Computed values

Within r²SCAN, ScAlN2 (P63mc) is found to have an E_f of -1.69 eV per atom.
Within r²SCAN, Hf3Os2Hg2 (No. 139) is found to have a shear elastic modulus of 55 GPa and an elastic modulus of 144 GPa.
Within the study of a defect (r2SCAN+rVV10, against HSE06's band edges), Zn_Ga in GaCH3Te (No. 5) is found to have a defect formation energy at mid-gap under the most favorable growth conditions of 0.62 eV.
Within HSE, wolframite-type GaTaO4 is found to have a calculated smallest direct gap of 5.35 eV and a calculated band gap with SOC of 5.15 eV. Experiment gives GaTaO4 (P2/c) a band gap of 4.61 eV (powder, diffuse reflectance).
Within r²SCAN, LiCu5Mg3Zn4Al4Se16 (No. 1) is found to have a V/N of 22.2 Å^3/atom.
Within r²SCAN, NiPt3 (No. 2) is found to have a magnetic moment per atom of 0.00 Bohr magnetons per atom.
Li3GaC3 (P-3m1) was studied in r2SCAN+rVV10, where its shear elastic modulus equals 49 GPa and its elastic modulus equals 116 GPa.
Within r²SCAN, MnFeOs2 (No. 40) is found to have a volumetric mass density of 15.46 g/cm^3, a decomposition energy (negative if stable) of 83 meV atom⁻¹, a cohesive energy (E_coh) of 5.96 eV per atom and a DOS at EF of 0.70 per eV per atom.